Calculated properties

| Formula | Space group | Case | expt. | Theory | Remark | Result |
|---|---|---|---|---|---|---|
| Rh₃F₄ | Pm-3n | - | - | r2SCAN | - | heat of formation -0.9 eV atom⁻¹ |
| ZrSnSiO6 | C2/m | - | - | r²SCAN+rVV10 | - | calculated band gap Eg 2.7 eV |
| SrLa4Ni2N5 | I4/mmm | - | - | r2SCAN | - | heat of formation -1.2 eV atom⁻¹ |
| LiSn2As2 | P-3m1 | - | - | rev-vdW-DF2 | - | mean atomic volume 25 A^3/atom |
| Nb₆Si | C2/m | - | - | a learned potential, harmonic, on a structure that the potential relaxed and DFT didn't | - | minimum optical mode frequency at Γ from a machine-learning force field (MLFF, imaginary modes negative) 12 1/cm; highest Γ-point phonon frequency without LO-TO splitting (machine-learning potential) 434 1/cm; lowest phonon frequency at cell-doubling wavevectors from a machine-learning potential (negative if imaginary) 5 1/cm; largest imaginary phonon frequency from a machine-learning potential (given as negative, 0 if none) 0 1/cm; upper limit of the phonon spectrum predicted by an ML potential 434 1/cm; average phonon frequency from a machine-learning interatomic potential 195 1/cm |
| CuCoScF7 | P1 | - | - | r²SCAN+U | the magnetic order is undecided | magnetic moment 0.1 μB per atom |
| FeCoMg₂LiS₅ | C2 | - | - | r2SCAN | - | maximum local magnetic moment 3.62 Bohr magnetons; saturation magnetisation μ_0M_s 0.11 T; min(E_non-FM) − EFM -172 meV per magnetic atom |
| FeScO3 | Cm | - | FeScO3 (R3c): ordered moment 3.71 μB (for Fe, 5 K, neutron powder diffraction) | r2SCAN | - | maximum local magnetic moment 3.67 Bohr magnetons; saturation magnetisation μ_0M_s 0.00 T; min(E_non-FM) − EFM -153 meV per magnetic atom |
| BaMgMoO5 | P-1 | - | - | r2SCAN | - | magnetic moment 0.0 μB per atom |
| PtTiF4 | P-1 | - | - | r²SCAN+U | - | mean atomic volume 13 A^3/atom |
| MnSr₂O₃ | Pmn2₁ | - | - | r2SCAN | - | density 4.94 g/cm³; decomposition energy (negative if stable) 73 meV atom⁻¹; cohesive energy (E_coh) 5.15 eV atom⁻¹ |
| Mo₂Hf₄La | Pm | - | - | r2SCAN | - | density 10.97 g/cm³; decomposition energy (negative if stable) 72 meV atom⁻¹; cohesive energy (E_coh) 5.80 eV atom⁻¹; density of states at the Fermi level 0.69 per eV per atom |
| Zn₂GeO₄ | I-42d | - | Zn2GeO4 (R-3): volume 13.41 Å³/atom (diffraction) | r²SCAN+U | - | mean atomic volume 12 A^3/atom |
| Os₂MnO₆ | C2/m | - | - | HSE06 | - | calculated band gap Eg 0.0 eV |
| Bi3WO7 | P1 | - | - | r²SCAN+U | - | bulk modulus K 100 GPa |
| GaNi₂Ta₃ | P-3m1 | - | - | r2SCAN | - | density 13.62 g/cm³; decomposition energy (negative if stable) 148 meV atom⁻¹; cohesive energy (E_coh) 6.18 eV atom⁻¹; density of states at the Fermi level 0.60 per eV per atom |
| VSnO₂ | P2₁/c | - | - | r²SCAN+U+rVV10 | - | density 5.56 g/cm³; decomposition energy (negative if stable) 69 meV atom⁻¹; density of states at the Fermi level 0.18 per eV per atom |
| IrSn₂O₆ | Pmn2₁ | - | - | r²SCAN+rVV10 | the magnetic order is undecided | magnetic moment 0.0 μB per atom |
| Ir₂FeMg | Fm-3m | (110) face | - | r2SCAN | - | work function 4.6 eV |
| MgS | P63/m | - | - | r2SCAN | - | decomposition energy (negative if stable) 236 meV atom⁻¹ |
| Y3GaO6 | P-1 | - | - | r²SCAN+U | - | density 5.47 g/cm³ |
| Co₂Mo₂Zr₃Si₂ | P2₁ | - | - | r2SCAN | - | heat of formation -0.5 eV atom⁻¹ |
| GaCuO | C2/m | - | - | r2SCAN | - | heat of formation -1.0 eV atom⁻¹ |
| Fe₂NiO₄ | C2/m | - | Fe2NiO4 (inverse spinel, Fd-3m): ordered moment 4.73 μB (for Fe, octahedral B site, neutron diffraction); Fe2NiO4 (spinel, Fd-3m): saturation magnetisation 0.339 T (290 K) | r²SCAN+U | - | maximum local magnetic moment 3.95 Bohr magnetons; saturation magnetisation μ_0M_s 0.00 T; min(E_non-FM) − EFM -203 meV per magnetic atom |
| Th₂Se₃ | P-4m2 | (112) face | - | r2SCAN | - | work function 3.3 eV |
| NbTl3Sn | R-3m | - | - | r2SCAN | - | calculated band gap Eg 0.0 eV |
| CrBiBPTe₆ | P-1 | - | - | r²SCAN+rVV10 | the magnetic order is undecided | maximum local magnetic moment 3.13 Bohr magnetons; saturation magnetisation μ_0M_s 0.12 T; min(E_non-FM) − EFM 0.0 meV per magnetic atom |
| Fe3CoRh4 | Im-3m | - | - | r2SCAN | - | shear modulus G 96 GPa; elastic modulus 251 GPa |
| Hf₄ScAuBa₆O₁₈ | Immm | - | - | r2SCAN | - | shear modulus G 99 GPa; elastic modulus 247 GPa |
| GeO₂ | P2₁/c | (100) face | - | r2SCAN | - | E_surf 1.5 J/m² |
| CuFe₂Ge | P4/mmm | - | - | r2SCAN | the magnetic order is undecided | magnetic moment 1.3 μB per atom |
| FeF₃ | P6/mmm | - | - | r²SCAN, by a search for non-collinear orders | - | net magnetic moment (non-collinear calculation) 0.00 μB per formula unit |